How well do first-principles methods describe CeCu2Si2 (I4/mmm)?

Bulk modulus: calculated: revTPSS 132 GPa; PET-OMat, Reuss's bound at 300 K, on a structure that the potential relaxed and DFT didn't 94.4 GPa; PBE+D3 128 GPa; vdW-DF-cx 125 GPa; PBEsol, Reuss's bound at 300 K, on the crystal relaxed again in that 121 GPa; rev-vdW-DF2 117 GPa; DFT (LDA) 138 GPa; RPBE 104 GPa; DFT-PBE 114 GPa; r2SCAN+rVV10 117 GPa; DFT-r2SCAN 113 GPa; DFT-HSE06 109 GPa; DFT-PBEsol 129 GPa; vdW-DF3-opt2 119 GPa | expt.: 110 GPa; 125 GPa
Lattice constant a: calculated: DFT-PBE 4.084 Å; DFT-PBEsol 4.032 Å; r2SCAN+D4 4.048 Å; BEEF-vdW 4.101 Å; revPBE 4.105 Å; DFT-r2SCAN 4.066 Å; r2SCAN+rVV10 4.05 Å; DFT-HSE06 4.104 Å; PBE0 4.101 Å; vdW-DF-cx 4.054 Å; RPBE 4.117 Å; rev-vdW-DF2 4.076 Å; PBE+D3 4.025 Å; DFT (LDA) 4.005 Å | expt.: 4.1 Å (X-ray powder diffraction); 4.105 Å (ThCr2Si2 type)
Lattice constant c: calculated: revTPSS 9.694 Å; DFT (LDA) 9.596 Å; DFT-r2SCAN 9.748 Å; DFT-PBE 9.835 Å; revPBE 9.914 Å; optB86b-vdW 9.772 Å; DFT-HSE06 9.943 Å; PBE+D3 9.71 Å; vdW-DF2 10.16 Å; r2SCANh 9.886 Å; r2SCAN+rVV10 9.893 Å; PBE0 9.937 Å; DFT-PBEsol 9.702 Å; HSEsol 9.854 Å | expt.: 9.94 Å (ThCr2Si2 type); 9.933 Å (ThCr2Si2 type)
Band gap: calculated: DFT-HSE06 0.00 eV; MS2 0.00 eV; DFT-r2SCAN 0.00 eV; SCAN 0.00 eV; DFT-PBE 0.00 eV; DFT-PBEsol 0.00 eV; r2SCAN+D3(BJ)+SOC 0.00 eV; rev-vdW-DF2 0.00 eV; r2SCAN-L 0.00 eV; MS-PBEl 0.00 eV; PBEsol+SOC 0.00 eV; MS1 0.00 eV; DFT (LDA) 0.00 eV; PBEsol+D3(BJ) 0.00 eV | expt.: 0 eV (a metal, no gap)
Volume: calculated: RPBE 16.83 Å³/atom; DFT-PBEsol 15.79 Å³/atom; SevenNet-0 (machine-learned potential) 16.34 Å³/atom; DFT-r2SCAN 16.13 Å³/atom; DFT-HSE06 16.14 Å³/atom; DFT-PBE 16.4 Å³/atom; optB88-vdW 16.56 Å³/atom; rev-vdW-DF2 16.24 Å³/atom; r2SCAN0 16.63 Å³/atom; PBE0 16.72 Å³/atom; DFT (LDA) 15.39 Å³/atom; r2SCAN+D4 16.2 Å³/atom; PBEsol+D3(BJ) 15.3 Å³/atom; r2SCAN+rVV10 16.22 Å³/atom | expt.: 16.59 Å³/atom (198 K, diffraction)
Debye temperature: calculated: DFT-r2SCAN 446 K | expt.: 200 K (approximate)